DFT results

According to GGA-PBEsol, ZnBiTe [Pmn21] has a bulk modulus of 50 GPa.
At the HSE level, Al6 Nb1 Ti4 W1 [C2/m] shows a lowest optical phonon at the zone centre (negative if imaginary) of 35.90 cm⁻¹.
At the HSE level, Fe1 Ga2 Si1 [P6$_3$/mmc] (-3.6% biaxial strain in the (0001) plane) shows a lowest optical phonon at the zone centre (negative if imaginary) of 114.5 cm⁻¹.
According to rVV10, Ge6 S1 Se1 Te4 [P3m1] has a formation energy of -0.2 eV/atom.
At the GGA-PBEsol level, Ru6Ge2Si [P-6] shows a volume of 14 Å³/atom.
At the r²SCAN level, Cd1 Pb2 S3 [Immm] (-1.6% biaxial strain in the (001) plane) shows a volume of 24 Å³/atom.
According to rVV10, 2H-tantalum(IV) sulfide (+3% uniaxial strain along [1-100]) has a computed band gap of 0.0 eV.
According to r²SCAN, IrRu3 [Pmmm] has an electron-phonon coupling constant λ of 0.684 and an electrons' mean free path at 300 K of 5.606 nm.
According to HSE06+D3, NO$_2$ (nitrogen dioxide) [P$\bar{1}$] (at 4 GPa) (remark: without LO-TO splitting) has a highest zone-center phonon frequency of 1912 cm-1. Measurements on NO2 (Im-3) at ambient pressure find a highest zone-centre phonon of 1724 cm⁻¹ (Raman).
At the GGA-PBEsol level, L21 MnCo$_2$Ge (at 7.5 GPa) (remark: without LO-TO splitting) shows a highest zone-center phonon frequency of 294 cm-1.
At the TM level, ordered AlP$_{0.5}$As$_{0.5}$ [R3m] shows a mean electron effective mass of 0.32 m_e.
At the SevenNet-0 (machine-learned potential) level, Br6 Lu1 Rb3 [R$\bar{3}$] shows a formation energy of -2.0 eV/atom.